First-principles data

formula & symmetry & case & method & remark & result & observed \\
\hline
Cs3MnH5 & I4/mcm & K substituting for Cs (8-fold site), 1 in 12 & r²SCAN+rVV10 & - & total magnetic moment per cell 20 Bohr magnetons; largest atomic spin magnetic moment 3.688 Bohr magnetons & - \\
CaFePN & P4/nmm & - & PBEsol & - & cell volume per atom 13.1 Å^3/atom & - \\
Ir$_{5}$RhCo$_{8}$ & C2 & - & r2SCAN & doubtful & energy relative to the composition-weighted average of Ir$_{3}$Co$_{4}$ and Rh$_{3}$Co$_{4}$ in their Imm2 forms -0.447 meV/atom & - \\
NaTaOCl$_{4}$ & - & 2D sheet & r2SCAN & - & a 3.848 angstrom; lattice constant b 6.856 angstrom; geometric thickness (center to center of the outermost atoms) 3.671 angstrom & - \\
Cd5HgS3Se3 & Cm & - & PET-OMAD-S (machine-learned potential) & - & bulk modulus B 55 GPa & - \\
ordered Ga$_{0.5}$Al$_{0.5}$P$_{0.25}$As$_{0.75}$ & Pmm2 & - & GAM & - & cell volume per atom 23.3 Å^3/atom & - \\
CoAl2Si2 & C2/m & (010) surface, 5.5 Å film & HSE06 & - & vacuum work function 4.83 eV & - \\
Rh$_{4}$CuAl$_{5}$(110) surface & P4/mmm & 8.4 Å thick & HSE06 & - & vacuum work function 4.70 eV & - \\
CuIn5 & I4/mcm & - & PBEsol & - & mean density of states in a window of roughly ±0.4 eV centred on E$_{F}$ 0.390 states/eV per atom & - \\
Sr$_{3}$MnN$_{3}$ & Cmcm & neutral N self-interstitial (N$_\text{i}$), cell size N$_{atoms}$ = 28 & PBEsol0 & - & calculated largest energy gap near the Fermi level 1.946 eV; calculated energy gap between occupied and unoccupied states 1.946 eV; total magnetic moment per cell 1 Bohr magnetons; largest atomic spin magnetic moment 1.861 Bohr magnetons & - \\
Ni$_{3}$Zn$_{4}$ & P6$_{3}$/m & substitutional Au impurity at the Zn site (Au$_\text{Zn}$) (next to 9 Ni and 3 Zn), sublattice concentration 1/16 & r2SCAN & - & a 6.842 angstrom; lattice parameter c 4.186 angstrom; average nearest-neighbor distance at the 12-coordinate dopant site 2.611 angstrom; relative change in volume per atom 1.524 % & - \\
TaNi4P2 & P42/mnm & (001) surface, 3.5 Å film & GAM & - & mean density of states in a window of roughly ±0.2 eV centred on E$_{F}$ 0.821 states/eV per atom & - \\
V3PtN & C2/m & (100) surface, 4.4 Å film & HSE03 & doubtful: it includes the strain energy of another functional's geometry & surface energy per unit area 2.66 J/m2 & - \\
ScAu$_{2}$Zn & Fm$\bar{3}$m & substitutional Nb impurity at the Sc site (Nb$_\text{Sc}$), 25% Nb doping & r²SCAN+SOC & - & mean density of states in a window of roughly ±0.4 eV centred on E$_{F}$ 0.445 states/eV per atom & - \\
MoAs$_{2}$(100) surface & Cmc2$_{1}$ & 9.7 Å thick & MS1 & doubtful: it includes the strain energy of another functional's geometry & surface energy per unit area 1.90 J/m2 & - \\
ZrS$_{2}$Br$_{2}$ & C2/m & 2D sheet, 1 layer thick & r²SCAN+D3(BJ) & - & ionisation energy 6.43 eV & - \\
In$_{5}$Ga$_{2}$AsSb$_{6}$ & Cm & substitutional Pb impurity at the Ga site (Pb$_\text{Ga}$) (next to 1 As and 3 Sb), sublattice concentration 1/6 & HSE06 & - & calculated energy gap between occupied and unoccupied states 0.000 eV & - \\
CrSbS$_{3}$(001) surface & Pnma & 18.8 Å thick & LDA & - & CBM depth below vacuum 4.40 eV & - \\
LiSc$_{2}$NbO$_{6}$ & R3 & substitutional Co impurity at the Li site (Co$_\text{Li}$), sublattice concentration 1/4 & DD-PBE0 & doubtful & calculated largest energy gap near the Fermi level 2.368 eV & - \\
SrZnBiSb(100) surface & I4/mmm & 9.0 Å thick & SG4 & doubtful: it includes the strain energy of another functional's geometry & surface energy per unit area 0.52 J/m2 & - \\
Ti3Nb2Al2C3 & R-3m & - & r2SCAN & - & a 3.081 angstrom; lattice parameter c 48.97 angstrom & - \\
KCNSe(010) surface & Pbcm & 13.4 Å thick & PBEsol & - & CBM depth below vacuum 1.97 eV & - \\
LaPd$_{4}$Sn$_{2}$(100) surface & P4$_{2}$/mnm & 4.0 Å thick & r2SCAN & - & vacuum work function 4.39 eV & - \\
BiSeI(010) surface & Pnma & 8.5 Å thick & PBEsol & - & CBM depth below vacuum 4.16 eV & BiSeI (Pnma): electron affinity 4.1 eV (film, UPS ionisation energy minus the measured optical gap) \\